DFT results

* TiTe (space group Pnma): r²SCAN cell volume per atom 22.5 Å³ per atom; vs experimental value: TiTe (P63/mmc): volume 20.34 Å³/atom (diffraction)
* Ti3ZnN (space group Cmcm), (130) surface: r2SCAN+rVV10 work function φ 4.03 eV
* ScHf (21$\bar{3}$0) surface (space group P$\bar{6}$m2): r²SCAN specific surface energy 1.70 J/m^2
* ZnBeTe2 (space group I-42d), temperature: 300: Boltzmann equation in r2SCAN directionally averaged lattice thermal conductivity κ$_L$ at 300 K from the r2SCAN phonon BTE 15.71 W/(m·K), smallest principal value of the lattice thermal conductivity tensor at 300 K calculated with the r²SCAN functional 15.02 W/(m·K), lattice thermal conductivity anisotropy κ$_{max}$/κ$_{min}$ at 300 K (r2SCAN) 1.07, r2SCAN average phonon linewidth-to-frequency ratio at 300 K 0.5 %, fraction of the phonon thermal conductivity carried by interband tunneling at 300 K (r2SCAN BTE) 0.95 %
* Fe$_{15}$O$_{16}$ (space group P1): r2SCAN+U largest site-resolved magnetic moment 3.94 μ_B, μ$_{0M}$ 0.14 T, energy of the lowest non-ferromagnetic order relative to the ferromagnetic state -58 meV per magnetic atom
* ordered Ba$_{0.75}$Sr$_{0.25}$MgF$_4$ (space group Cm): r²SCAN largest eigenvalue of κ$_{lat}$ (r2SCAN, phonon BTE, T = 300 K) 1.34 W/(m·K)
* Li4Ni3Ti3Sb2O16 (space group P1): r2SCAN+U (remark: the magnetic order is undecided) net magnetization 0.07 Bohr magnetons per atom
* Co23B6 (space group Fm-3m): G₀W₀@PBEsol inelastic lifetime τ of 2 eV electrons from PBEsol-based G0W0 2.9 fs, electron inelastic mean free path at 2 eV (G0W0 on top of PBEsol) 0.9 nm, electron inelastic mean free path at 5 eV (G0W0 on top of PBEsol) 0.6 nm, τ$_h$ at 2 eV (G₀W₀, PBEsol starting point) 2.1 fs, hole IMFP at 2 eV from PBEsol-based G0W0 0.2 nm, λ$_{maj}$/λ$_{min}$ for 2 eV electrons (G0W0/PBEsol) 5.6
* BiAsTeSe$_2$ (space group R3m): r2SCAN+rVV10 cell volume per atom 27.8 Å³ per atom
* LaN$_2$ (space group C2/c): r²SCAN net magnetization 0.00 Bohr magnetons per atom
* Sc$_3$GaS$_6$ (space group R3): r²SCAN largest eigenvalue of κ$_{lat}$ (r2SCAN, phonon BTE, T = 300 K) 1.57 W/(m·K)
* Y2O2(O2) (space group C2/m): Boltzmann equation in the hybrid HSE06 off-diagonal share of the lattice thermal conductivity at 300 K in an HSE06 BTE calculation 1.16 %, HSE06 Boltzmann-transport lattice thermal conductivity anisotropy (highest/lowest direction) at 300 K 1.18, lowest principal lattice thermal conductivity κ$_{lat}$ at T = 300 K with the HSE06 hybrid functional 15.11 W/(m·K), HSE06 mean relative line width of the phonon modes at 300 K from the Peierls-Boltzmann equation 1.23 %, mean phonon thermal conductivity at 300 K from Boltzmann transport with the HSE06 hybrid functional 16.93 W/(m·K)
* Cu$_2$SiTe$_2$Se (space group Cmc2$_1$): r²SCAN largest eigenvalue of κ$_{lat}$ (r2SCAN, phonon BTE, T = 300 K) 5.17 W/(m·K)
* Nd4HgS2 (space group Cmcm): r²SCAN cell volume per atom 27.9 Å³ per atom
* SrY$_2$S$_4$ (space group Pnma): r2SCAN+rVV10 m*$_{DOS}$,e 0.63 m0, m*$_{DOS}$,h 1.41 m0, minimum energy separation to the next conduction band for states near the CBM 0.25 eV, smallest principal value of the conduction-band effective mass tensor 0.34 m0, heaviest principal electron mass 1.13 m0, splitting between the spin-up and spin-down conduction band minima 0.00 eV
* PrGaTe$_2$ (space group P2$_1$/m): r2SCAN+rVV10 calculated density 6.75 g cm⁻³, energy above the lowest-energy combination of other phases 23 meV atom⁻¹
* TiTa$_2$C (space group Cmmm): r²SCAN ω$_p$,mid/ω$_p$,max (principal values) 0.57, solar absorptance of a flat surface 44 %, daylight transmittance at a film thickness of 200 nm 0.00 %, Q$_{LSP}$ (−ε′/ε″) at 555 nm 0.00, optical reflectance for 555 nm light 51 %, polarization contrast in reflectance at 555 nm 3 points
* Ta$_2$Ni$_3$S$_8$ (space group Pbam): HSE computed E$_{gap}$ 1.02 eV
* Na$_2$AlRhO$_4$ (space group C2/m): r²SCAN BTE-calculated LTC along the a axis at 300 K using r2SCAN 8.56 W/(m·K), r2SCAN lattice thermal conductivity κ$_L$ in the b direction at 300 K from the phonon Boltzmann equation 24.41 W/(m·K), lattice thermal conductivity along [001] at 300 K obtained by solving the BTE with r2SCAN force constants 18.21 W/(m·K), phonon MFP at 50% of cumulative κ$_L$ at 300 K from the Boltzmann transport equation with r2SCAN 30.3 nm, Tr(κ$_L$)/3 of the isotopically pure material at 300 K (BTE, r2SCAN functional) 16.97 W/(m·K), four-phonon contribution to the total scattering rate of heat-carrying phonons at 300 K (BTE, r2SCAN) 6.0 %
* orthoferrite TbFeO$_3$ (121) surface: r2SCAN+U (remark: 4f levels left out) E$_{vac}$ − E$_{VBM}$ 6.01 eV
* ScPt$_2$In$_2$ (011) surface (space group Pmmn): r2SCAN+rVV10 work function φ 3.63 eV
* As16S17 (space group P1): r2SCAN, static, by perturbation theory largest zero-frequency second-harmonic coefficient d for co-polarized fields 21.94 pm/V, powder-averaged static SHG coefficient 10.25 pm/V
* BiSe2 (space group C2/m): HSE06 with spin-orbit coupling E$_{inv}$ (HSE06, negative for inverted bands) 0.87 eV, energy gap E$_g$ from HSE06 with spin-orbit interaction 0.65 eV, topologically nontrivial band gap calculated with HSE06 0.00 eV
* LuAl$_3$C$_3$ (space group P6$_3$/mmc): AMSET without the carriers' screening of phonons (r2SCAN's bands fitted to HSE06's, with spin-orbit coupling) ratio of POP to total scattering rate for holes in the pristine crystal at T = 900 K 99 %, AMSET peak σS² along the most favorable axis divided by σS² along the least favorable axis at equal p-type doping and 900 K 48.2, p-type PF_max (AMSET, best axis, 900 K) 13.9 μW/(cm K²), p-type conductivity at p = 10¹⁹ cm⁻³ and 900 K (AMSET) 26 S/cm, μ$_h$ (p = 10¹⁹ cm⁻³, 900 K, AMSET) 16 cm²/(V s)
* AgHg$_2$BSe$_4$ (102) surface (space group I$\bar{4}$): r²SCAN specific surface energy 0.18 J/m^2
* BaCa2(AsO4)2 (space group R-3m): HSE electronic part of the relative permittivity (ε$_{el}$) 3.15, frequency of the lowest Γ-point optical mode -168 cm⁻¹, highest Γ-point phonon frequency including LO–TO splitting 900 cm⁻¹
* Sn2TeS (space group Pm), (110) surface: r2SCAN+rVV10 specific surface energy 0.29 J/m^2
* cadmium polonide (space group F$\bar{4}$3m): HSE computed min. direct gap 0.14 eV, bandgap calculated with spin–orbit coupling (SOC) 0.00 eV
* Fe$_6$Ge$_2$B (space group P$\bar{6}$2m): r²SCAN elastic shear modulus 86 GPa, tensile modulus 222 GPa
* tin sesquisulfide (space group P$\bar{3}$m1): optB86b-vdW net magnetization 0.00 Bohr magnetons per atom
* ordered Mg$_{0.5}$Cd$_{0.25}$Zn$_{0.25}$S (space group Pmn2$_1$), temperature: 300: r2SCAN+rVV10 lattice thermal conductivity along [001] at 300 K obtained by solving the BTE with r2SCAN force constants 7.81 W/(m·K)
* β-tin selenide: r2SCAN+rVV10 E$_{form}$ -0.46 eV per atom; vs experimental value: formation enthalpy -94.5 kJ/mol (β, 298 K)